Task: estimate the DFT (PBEsol) result for tetragonal MoRuCo$_2$ (P4/mmm).
Answer: N(E) within ~0.2 eV of E$_F$ 0.847 states/eV per atom, average Fermi velocity 3.294 10⁵ m/s, VRH shear modulus G 168.6 GPa, E$_{VRH}$ 426.5 GPa, elastic stiffness coefficient c$_{11}$ 458.4 GPa and elastic stiffness coefficient c$_{12}$ 253.9 GPa

Q: What does DFT-LDA give for tetragonal TiTaAl$_2$ (P4/mmm)?
A: The theoretical band gap is 0.00 eV.

Task: estimate the DFT (PBEsol) result for monoclinic SrCaCd$_4$P$_4$ (C2/m).
Answer: volume per atom 22.5 Å3/atom

Q: What does r2SCAN meta-GGA give for AlIn3 (Pm-3m) (remark: doubtful: it includes the strain energy of another functional's geometry)?
A: The ΔH$_f$ is 0.14 eV/atom.

Q: What does HSE06@PBE give for antifluorite Rb2O (Fm-3m)?
A: The theoretical band gap is 2.96 eV.

Q: What does PBE0@PBE give for rhombohedral sodium azide (at 5 GPa)?
A: The theoretical direct gap E$_g$,dir is 6.404 eV.

Q: What does DFT (PBEsol) give for delafossite silver indium oxide (R-3m) (+3.6% biaxial strain in the (0001) plane, other dimensions held)?
A: The strain-induced change in total energy is 25.64 meV atom⁻¹ and the average of the two in-plane principal stresses (tension taken as positive) is 7.489 GPa.

Q: What does DFT (PBEsol) give for BeSO4 (I-4) (-1% biaxial strain in the (001) plane)?
A: The a is 4.482 Å, the lattice parameter c is 6.969 Å, the density is 2.492 g cm⁻³, the mean nearest-neighbour (NN) spacing is 1.505 Å, the minimum first-shell coordination distance d$_{min}$ of Be is 1.622 Å and the distance from beryllium to the furthest atom in its first coordination sphere is 1.622 Å.
Experimentally, unstrained BeSO4 (tetragonal, I-4) has a = 4.493, c = 6.894 Å. Experimentally, unstrained BeSO4 (α, tetragonal, I-4) has a density of 2.44 g/cm³.

Q: What does DFT (PBEsol) give for hexagonal ZrWC$_2$ (P-6m2)?
A: The a is 3.097 Å, the lattice parameter c is 5.392 Å, the density is 11.09 g cm⁻³ and the mean nearest-neighbour (NN) spacing is 2.207 Å.

Task: estimate the HSEsol result for ceria (ceric oxide) (Fm-3m) (+1.5% biaxial strain in the (001) plane).
Answer: theoretical band gap 3.35 eV
When unstrained CeO2 (fluorite, Fm-3m) is measured, the band gap is 3.25 eV (powder, diffuse reflectance).

Task: estimate the DFT (PBEsol) result for Al2BAs3 (P3m1) (+1.2% shear strain between [1-100] and [0001]).
Answer: frequency of the lowest Γ-point optical mode (negative values denote imaginary frequencies) 60.91 1/cm, average κ$_L$ at 300 K 28.84 W m-1 K-1, phonon thermal conductivity perpendicular to the c-axis at 300 K 31.11 W m-1 K-1, κ$_L$ along the c axis at 300 K 24.30 W m-1 K-1 and Tr(κ$_L$)/3 at 300 K with zero isotopic mass variance 29.01 W m-1 K-1

Q: What does DFT (PBEsol) give for tetragonal NbCo$_2$Al (P4/mmm)?
A: The volume per atom is 12.4 Å3/atom.